Simulation summary

trigonal ordered Mg0.2Zn0.8S (P3m1) was studied in r2SCAN+rVV10, where its formation energy from the elements equals -1.10 eV atom⁻¹.

hexagonal ordered Ba0.5Ca0.5Pt4B (P6/mmm) was studied in r2SCAN meta-GGA, where its crystal density equals 14.56 g/cm³, its formation energy with respect to competing phases equals -25 meV per atom, its cohesive energy per atom equals 5.86 eV atom⁻¹ and its total DOS at the Fermi energy equals 0.43 per eV per atom.

Within r2SCAN meta-GGA, monoclinic CsTa(PO4)2 (C2/m) is found to have a crystal density of 4.12 g/cm³, a formation energy with respect to competing phases of -26 meV per atom and a cohesive energy per atom of 5.87 eV atom⁻¹.

Experimentally, Al5C3N (alloy, P63/mmc) has a band gap of 2.2 eV. hexagonal Al5C3N (P6_3/mmc) was studied in HSE06 hybrid DFT, where its calculated band gap equals 2.31 eV.

SmMn2Ge2 (I4/mmm) (double counting: fixed, kelvin: 600) was studied in PBEsol+DMFT at 600 K with a fixed double counting, paramagnetic (remark: 4f levels left out; 4f moments left out), where its DMFT gap in the paramagnetic phase equals 0.0 eV, its max. long-lived local moment m_z (DMFT, PM phase) equals 3.10 μ_B and its largest single-axis instantaneous local moment from dynamical mean-field theory equals 3.40 μ_B.

Within r2SCAN meta-GGA, monoclinic ThNb2C2 (C2/c) is found to have a formation energy from the elements of -0.38 eV atom⁻¹.

rhombohedral NaHfSe2 (R-3m) was studied in derived from ABINIT (r2SCAN) and from the RPA on formation and cohesion (on r2SCAN's orbitals), where its absolute difference between the RPA and DFT formation energies equals 0.041 eV atom⁻¹.

Within r2SCAN meta-GGA, cubic ScPtBi (F-43m) is found to have a volume of 22.8 Å³ per atom.

Within PBEsol+DMFT at 600 K with a fixed double counting, La2Co3RuGe4 (P-4m2) is found to have a magnetic-ion contribution to the states at the poorer edge of the DMFT gap (0 if there is no gap or a wide band sets it) of 0.00 %.

Within r2SCAN meta-GGA, rhombohedral Bi6IO12 (R-3) is found to have a calculated E_g (direct) of 1.79 eV.

Within r2SCAN+U, trigonal MnSnTeO6 (P321) is found to have a volume of 12.0 Å³ per atom.

zinc-blende gallium antimonide was studied in r2SCAN+rVV10, where its total magnetic moment per atom equals 0.00 μB/atom.